Simulation summary

ZnSe (No. 136) by r²SCAN => mean atomic volume 24 Å³/atom [experiment: ZnSe (F-43m): volume = 22.55 Å³/atom (diffraction)]